Computed values

FeB3O6 (P63/mmc, No. 194)
functional: r2SCAN+U
volume per atom: 12.7 Å³ per atom

NiGa3O3 (Pm, No. 6)
functional: DFT-r2SCAN
volume per atom: 11.1 Å³ per atom

InAlO3 (R3c, No. 161), spin polarization neglected
functional: r2SCAN+U
volume per atom: 10.2 Å³ per atom

BaCoF4 (Cmc21, No. 36)
functional: r2SCAN+U
volume per atom: 14.9 Å³ per atom
measured: volume 15.11 Å³/atom (296 K, diffraction)